First-principles data

When Ga₂TeSe [P-6m2] ([1-100] axis strained uniaxially by -3%) is calculated with HSE06@PBE, the calculated VBM–CBM gap is 0.94 eV. In the lab, GaTe0.5Se0.5 (alloy, monoclinic, C2/m) shows a band gap of 1.8 eV (nanostructure, photoluminescence).
When WMoO₆ [Pmn2₁] (biaxially strained by -1% in the (010) plane) is calculated with DFT (LDA), the calculated VBM–CBM gap is 1.07 eV.
We ran vdW-DF-cx on LiNbO3-type LiTaO₃ (biaxially strained by -2.4% in the (11-20) plane) and found that its calculated VBM–CBM gap is 3.77 eV. Experiment gives unstrained LiTaO3 (R3c) a band gap of 4.7 eV.
We ran HSE06@PBE on MoWS₄ [P-6m2] and found that its calculated VBM–CBM gap is 1.41 eV. Experiment gives MoWS4 (alloy, P63/mmc) a band gap of 1.4 eV (photoluminescence at ambient conditions).
When Ta₇WC₆Si₂ [Cm] ([001] axis strained uniaxially by -1.6%) is calculated with DFT-PBEsol, the calculated VBM–CBM gap is 0.00 eV.
When SrZrO₃ [R3m] is calculated with DFT-PBE, the calculated VBM–CBM gap is 3.47 eV.
We ran WC on In₃P₂As [P3m1] (remark: doubtful: the gap is so narrow that the bands may be crossed or inverted) and found that its calculated VBM–CBM gap is 0.10 eV.
We ran HSE06@PBE on CSi₃O₈ [P3m1] and found that its calculated VBM–CBM gap is 7.15 eV.
When Sn₄Se₅S₃ [Cm] ([001] axis strained uniaxially by +4.5%) is calculated with PBE+D3(BJ), the calculated VBM–CBM gap is 0.68 eV.
When Th₃Tl₅ [Cmcm] (biaxially strained by +1% in the (001) plane) is calculated with DFT-PBEsol, the calculated VBM–CBM gap is 0.00 eV.
When VW₂MoSe₈ [P-6m2] is calculated with PBE+D3(BJ), the calculated VBM–CBM gap is 0.00 eV.
When AsSbSTe₂ [R3m] is calculated with PBEsol+D3(BJ), the calculated VBM–CBM gap is 0.00 eV.
We ran SCAN on SnGeO4 [Cmmm] and found that its calculated VBM–CBM gap is 1.15 eV.
We ran PBE0 on In2YAlN4 [Cm] and found that its calculated VBM–CBM gap is 2.49 eV.
When BaCuSF [P4/nmm] (using the BaCuSeF cell parameters) is calculated with r²SCAN+D3(BJ), the calculated VBM–CBM gap is 1.83 eV. As measured, BaCuSF (P4/nmm) has a band gap of 3.2 eV (298 K, bulk sample, undoped).
When Li₂Mn₃GaO₈ [R-3m] (under 16 GPa) is calculated with DFT-HSE06, the calculated VBM–CBM gap is 0.00 eV.
We ran HSE06@PBE on CuAu-ordered GaAlN2 [P-4m2] (+2% biaxial strain in the (001) plane, other dimensions held) and found that its calculated VBM–CBM gap is 3.63 eV.
We ran DFT-PBE on hexagonal La2O3 [P-3m1] and found that its calculated VBM–CBM gap is 3.87 eV. In experiments on it, the band gap is 5.4 eV.
We ran PBE0@PBE on Sb₄Se₃SI₄ [Pm] and found that its calculated VBM–CBM gap is 2.57 eV.
When HfPtSe₄ [P2/m] is calculated with PBE+D3(BJ) (remark: doubtful: the gap is so narrow that the bands may be crossed or inverted), the calculated VBM–CBM gap is 0.04 eV.
When AgInSSe [Cc] is calculated with PBEsol0, the calculated VBM–CBM gap is 1.71 eV.
We ran DFT-PBE on SrPbHf2S6 [Amm2] and found that its calculated VBM–CBM gap is 1.06 eV.
We ran PBEsol+D3(BJ) on Al₃As₂Sb [Cm] (using the Ga₃As₂Sb cell parameters) and found that its calculated VBM–CBM gap is 0.57 eV.
When Hf2ZrSiO8 [Amm2] (on the lattice of Hf2ZrTiO8) is calculated with r²SCANh, the calculated VBM–CBM gap is 4.56 eV.